DFT results

In (I4/mmm), at 2 GPa by PW91 → resistivity times mean free path, ρλ (in the basal plane) 6.952 10⁻¹⁶ Ω m², resistivity times mean free path, ρλ (along c) 7.641 10⁻¹⁶ Ω m²
3C-silicon carbide (F$\bar{4}$3m, #216), +1% biaxial (001) strain at constant perpendicular cell length by DFT-PBE → calculated band gap 1.30 eV [lab value: unstrained SiC (F-43m): band gap 2.3 eV]
ε-titanium hydride by DFT-r2SCAN → bulk modulus 149 GPa [lab value: bulk modulus 142 GPa (powder, synchrotron X-ray diffraction to 90 GPa)]
MgGeN$_{2}$ (magnesium germanium nitride) (P3m1, #156) by DFT-PBEsol → bulk modulus 139 GPa
PbSb2O6-type calcium metaantimonate by GLLB-SC → electron effective mass 0.50 m_e
ZnKP (P$\bar{6}$m2, #187) by SCAN → hole mass (harmonic mean over directions) 0.256 m_e
NbAlCP (P3m1, #156) by DFT-PBEsol → formation energy -0.09 eV/atom
ZnCdBeTe$_{3}$ (P3m1, #156) by DFT-PBEsol → formation energy -0.32 eV/atom
Ge$_{2}$SiC (P$\bar{4}$m2, #115) by DFT-r2SCAN → lattice constant a 3.570 Å, lattice constant c 5.146 Å, density 4.693 g/cm³, mean distance to the nearest neighbour 2.149 Å, shortest distance from Si to its first shell of neighbours 2.320 Å, longest distance from Si to its first shell of neighbours 2.320 Å
ZnBr$_{2}$ (zinc bromide) (R$\bar{3}$m, #166) by SCAN → calculated smallest direct gap 3.784 eV
ScCaSiH (P3m1, #156), lattice parameters set to CaAlSiH values by DFT-r2SCAN → calculated smallest direct gap 1.389 eV
HgCdS$_{2}$ (P3m1, #156) by DFT-PBEsol → formation energy -0.39 eV/atom